Calculated properties

BiScNa<sub>2</sub>Sb (P4/nmm), at a pressure of 1 GPa
functional: PET-OMAD-S (machine-learned potential)
V/N: 28.7 Å3/atom

orthorhombic InLaO<sub>3</sub>, -0.75% [010] uniaxial strain
functional: PBE
V/N: 14.4 Å3/atom
observed: unstrained InLaO3 (Pnma): volume 13.97 Å³/atom (295 K, diffraction)

SnMgGe<sub>2</sub>Sb<sub>4</sub> (Cm)
functional: LDA
V/N: 25.1 Å3/atom

Al<sub>3</sub>GaSb<sub>4</sub> (I-42m)
functional: MACE-MPA-0 (machine-learned potential)
V/N: 29.9 Å3/atom

TiHfSi<sub>3</sub>Ge (Cm)
functional: PET-OMat-S (machine-learned potential)
V/N: 15.8 Å3/atom

InBNSb (P3m1), (0001) biaxial strain, ε = +1.2%
functional: PBEsol
V/N: 17.5 Å3/atom

GeSb<sub>2</sub>Te<sub>4</sub> (I-4m2), at a pressure of 0.5 GPa
functional: MACE-MPA-0 (machine-learned potential)
V/N: 31.7 Å3/atom

Nb4CrCN4 (R3m)
functional: PBE
V/N: 10.5 Å3/atom